First-principles data

* rhombohedral In₄NPAs₂ in #160, (112̄0)-oriented surface, 8.1 Å film: DFT (PBEsol) ionization energy 5.1 eV
* alpha-WO₃ in #130: hybrid DFT (HSE06) theoretical bandgap energy 2.4 eV [experiment: WO3 (P21/c): band gap = 2.8 eV (n-type)]
* TaAsP in C2/m, (100) surface, 8.0 Å film: DFT (PBE) (remark: doubtful: it includes the strain energy of another functional's geometry) γ_surf 1.3 J/m²
* AuCu3-type LaPb₃, (111)-oriented surface, 11.5 Å film: revPBE (remark: doubtful) electronic DOS in a window of about ±0.2 eV centered on the Fermi energy 0.798 states/eV per atom
* trigonal Hg₃Zn₂CdS₃Se₃ in #157, (101̄0)-oriented surface, 12.4 Å film: DFT (PBEsol) CBM depth below vacuum 4.7 eV
* rhombohedral InScZnO₄ in #160, Ge replacing In, 1 in 4: PET-OMat-S (machine-learned potential) substitution energy 1.4 eV
* trigonal MgLaGa in #157, neutral La vacancy defect, 27-atom cell: DFT (r2SCAN) average outward displacement of the defect's nearest neighbors -0.021 Å, largest host-atom relaxation distance 0.154 Å
* rhombohedral ScGa₂AlO₆ in #146: TPSS ΔE_mix vs. R3 Ga₃AlO₆ and R3 Sc₃AlO₆ 14.44 meV/atom
* B-Ta₂O₅ in #15, (001)-oriented surface, 5.4 Å film: SCAN CBM depth below vacuum 4.7 eV [experiment: Ta2O5 (phase not stated): electron affinity = 3.3 eV]
* tetragonal Na₄OBr₂ in #139: DFT-LDA a 4.395 Å, c-axis length 14.51 Å, calculated density 3.173 g/cc, nearest-neighbor distance averaged over all atoms 2.391 Å, smallest interatomic separation 2.197 Å [experiment: a = 4.521, c = 14.908 Å (anti-K2NiF4 type)]
* ZnCdTe2 in P-4m2: r2SCAN0 (remark: doubtful: it includes the strain energy of another functional's geometry) ΔE_mix vs. F4̄3m CdTe and F4̄3m ZnTe 11.06 meV/atom
* monoclinic LaAu₃SnAl in #10: DFT (PBE) V/N 22 Å³ per atom
* Cd7Ag in Fm-3m: DFT (PBEsol) (remark: doubtful) alloy formation energy referenced to the Fm3̄m phases of cadmium and silver -12.01 meV/atom
* trigonal Ti₃CN₂ in #164, (101̄0)-oriented surface, 5.2 Å film: DFT (PBEsol) electronic DOS in a window of about ±0.2 eV centered on the Fermi energy 0.490 states/eV per atom
* cubic perovskite KNiF3 in Pm-3m: DFT (PBE) a 4.057 Å [experiment: a = 4.018 Å (cubic perovskite)]
* HgTe, (110) film, about 12 Å thick, with S for the outermost Te: revTPSS ionization energy 5.2 eV
* monoclinic Ni₂GeSi in #4, (001)-oriented surface, 9.2 Å film: DFT (PBEsol) electronic DOS in a window of about ±0.2 eV centered on the Fermi energy 0.314 states/eV per atom
* orthorhombic TaNbN₂ in #38: DFT (r2SCAN) enthalpy of formation -1.4 eV/atom
* trigonal Li₂F in #164, (112̄0)-oriented surface, 7.2 Å film: DFT (PBE) electronic DOS in a window of about ±0.2 eV centered on the Fermi energy 0.199 states/eV per atom
* hcp Al, (101̄0)-oriented surface, 9.8 Å film: DFT (PBE) vacuum work function 4.1 eV [experiment: Al (fcc, Fm-3m): work function = 4.08 eV]
* hexagonal close-packed Pb: SCAN electronic DOS in a window of about ±0.2 eV centered on the Fermi energy 0.559 states/eV per atom
* 2H-WSe₂ in #194, neutral Se on the W site, 24-atom cell: DFT-LDA total magnetization of the cell 0.000 μB, largest single-site spin moment (m_max) 0.000 μB
* γ-TiCu in P4/nmm, (100) surface, 6.2 Å film: DFT (PBEsol) nearest-neighbor distance averaged over all atoms 2.526 Å, slab thickness between the outermost nuclei 4.532 Å, smallest interatomic separation 2.498 Å
* Cr3Si-type Nb₃Si: DFT (PBE) enthalpy of formation -0.4 eV/atom
* hexagonal BiTeCl in #186: HSE06@PBE theoretical lowest direct bandgap 1.704 eV [experiment: band gap = 0.7 eV (polar hexagonal layered, optical spectroscopy)]
* hexagonal TaWS₂Se₂ in #187, neutral native Se interstitial, 24-atom cell: PBE+D3(BJ) electronic DOS in a window of about ±0.4 eV centered on the Fermi energy 0.152 states/eV per atom
* BeGa2O4 in P21/m: DFT (PBE) theoretical bandgap energy 2.6 eV
* SiGe5N8 in Pm, neutral Si-on-Ge antisite (site 5 of 5), 28-atom cell, from the pure elements: PW91 (remark: doubtful: it includes the strain energy of another functional's geometry) ΔEf -2.7 eV
* TiPt3SSe7 in P3m1: PBE+D3(BJ) (remark: doubtful) electronic DOS in a window of about ±0.4 eV centered on the Fermi energy 0.283 states/eV per atom, degree of spin polarisation around EF 14.38 %
* monoclinic ScGa₂Al₃N₆ in #12, (010)-oriented surface, 4.5 Å film: DFT (PBE) theoretical bandgap energy 0.0 eV
* GeSb₂STe₃, sheet: vdW-DF-C09 (remark: doubtful) ionization energy 4.5 eV
* orthorhombic PtPdSi₂ in #31, (100)-oriented surface, 5.3 Å film: DFT (PBE) electronic DOS in a window of about ±0.4 eV centered on the Fermi energy 0.431 states/eV per atom